Computed values

hexagonal-diamond Ge; PBE+D3(BJ) (remark: without LO-TO splitting); highest-frequency Γ mode without LO–TO splitting: 285 cm⁻¹ [experiment: highest zone-centre phonon = 299 cm⁻¹ (4-layer polytype, powder, Raman)]
Sn3ZnO4 (I4mm); PBE+U+D3(BJ)-ATM (remark: without LO-TO splitting); highest-frequency Γ mode without LO–TO splitting: 553 cm⁻¹